DFT results

formula  symmetry  case  functional  result  measured
TcMnP  Pnma, No. 62  -  r2SCAN  formation energy from the elements -0.6 eV per atom  -
LiZnFe2O4  I-4m2  -  r2SCAN  theoretical density 5.56 g/cm³; cohesive energy 4.62 eV per atom  -
SmAgSb2  P4/nmm  -  r2SCAN  volume 25 Å3/atom  -
manganese phosphorus triselenide (MnPSe3)  R-3, No. 148  -  r²SCAN+rVV10  volume 23 Å3/atom  -
AlB2-type zirconium diboride  -  -  r2SCAN  bulk modulus K 243 GPa  bulk modulus 240.1 GPa (single crystal, 300 K, rectangular parallelepiped resonance)
CaMnO3  R-3c  -  r²SCAN+U  formation energy from the elements -2.5 eV per atom  CaMnO3 (Pnma): formation enthalpy -1238 kJ/mol (powder)
cubic germanium monotelluride  Fm-3m, No. 225  -  PBE  theoretical density 6.12 g/cm³; energy above the lowest-energy combination of other phases 18 meV/atom; cohesive energy 3.15 eV per atom  density 5.97 g/cm³ (NaCl type, solid at the melting point); GeTe (R3m): cohesive energy 589 kJ/mol (heats of formation)
KAu2Al2  I4/mmm, No. 139  no spin  r2SCAN  bulk modulus K 52 GPa  -
Na5TlS4  P21212  -  r2SCAN  volume 25 Å3/atom  -
MoSCl3  C2/c  -  PBE  net magnetic moment μ 0.0 Bohr magnetons per atom  -
ZrHgZn  P63mc  -  PBEsol  computed band gap E_g 0.0 eV  -
Ti4Nb4N  P4_2/mnm, No. 136  -  the learned potential PET-MAD, at its own relaxed structure and not DFT's  volume of the structure optimised with an ML potential alone 16.03 Å3/atom; formation energy (MLIP relaxation, no DFT) -0.432 eV per atom; ML-potential energy above competing phases at the potential's own optimised structure 60 meV/atom  -
Li2Cu  Ibam, No. 72  -  r²SCAN+rVV10  volume 16 Å3/atom  -
LiSc2Mo2N5  P6_3/mmc, No. 194  no spin  r2SCAN  theoretical density 5.80 g/cm³; cohesive energy 5.76 eV per atom; density of states at the Fermi energy 0.163 per eV per atom  -
Eu3Au2  R-3, No. 148  -  r2SCAN  net magnetic moment μ 4.5 Bohr magnetons per atom  -
YWB4  Pbam, No. 55  -  r2SCAN  volume 11 Å3/atom  -
SrZr2N2Br4  P21/m  -  HSE06  computed min. direct gap 2.76 eV  -
Cs3FeWO5  Cmc2_1, No. 36  -  r²SCAN+U  formation energy from the elements -1.9 eV per atom  -
ScCrC2  P6_3/mmc, No. 194  -  r2SCAN  bulk modulus K 190 GPa  -
ZrTi3Rh4  Cmmm  -  r2SCAN  net magnetic moment μ 0.0 Bohr magnetons per atom  -
SrCr2O7  P42/nmc  -  r2SCAN  volume 15 Å3/atom  volume 14.85 Å³/atom (diffraction)
BaCeTi2O6  P4/mmm, No. 123  -  PBE  volume 13 Å3/atom  -
NaAsSe2  Cc  -  r2SCAN  volume 27 Å3/atom  NaAsSe2 (Pc): volume 25.47 Å³/atom (100 K, diffraction)
Rb2AlH3  P63mc  -  r2SCAN  volume 24 Å3/atom  -
Rb2Mn3Cl8  P-3m1, No. 164  -  r²SCAN+rVV10  volume 31 Å3/atom  -
MgAl2TiN4  P-3m1, No. 164  -  r2SCAN  computed band gap E_g 1.1 eV  -
Al(HF2)F2  P2_1/c, No. 14  -  r2SCAN  formation energy from the elements -3.1 eV per atom  -
MgGe2F6  C2/c  -  r2SCAN  theoretical density 2.69 g/cm³; cohesive energy 4.38 eV per atom  -
Nd3NbO7  Cmcm, No. 63  -  HSE06  volume 14 Å3/atom  volume 14.20 Å³/atom (diffraction)
La2Ni2I  C2/m, No. 12  -  r2SCAN  volume 26 Å3/atom  -
Mg2NiH6  Fm-3m  -  PBE  net magnetic moment μ 0.0 Bohr magnetons per atom  -
LiMnP  P4/nmm, No. 129  -  r2SCAN  theoretical density 3.26 g/cm³; cohesive energy 3.49 eV per atom  density 3.05 g/cm³ (LiMnP type, measured density)